Computed values

wolframite-type MgMoO4 (P2/c), -1.2% biaxial strain in the (001) plane / HSE06+BSE / binding energy E_bind of the lowest momentum-direct exciton 0.745 eV / first bright exciton energy EX 3.330 eV / n at 589 nm including e–h interaction 2.382 [experiment: unstrained MgMoO4 (C2/m): refractive index 1.84 (powder, at 589 nm, greatest principal value, grain immersion in white light)]
BaCaO6RaW (No. 216) / PBEsol / Voigt-Reuss-Hill Poisson ratio ν_VRH 0.271 / longitudinal wave velocity of the polycrystalline aggregate 5.272 km s⁻¹ / shear sound speed (polycrystalline) 2.957 km s⁻¹ / Debye temperature ΘD from the average sound velocity 398.3 K
ordered CuAlSe0.5S1.5 (No. 6) / r²SCAN / density 3.033 g/cc / mean nearest-neighbor separation 2.195 Å / unit cell dimension a 5.702 Å / unit-cell edge length b 5.975 Å / c lattice constant 5.727 Å / interaxial angle β in the conventional cell 91.69 deg
ordered In0.6Ga0.4Sb (No. 160) / PET-OMat-S (machine-learned potential) / volume per atom 34.0 A^3/atom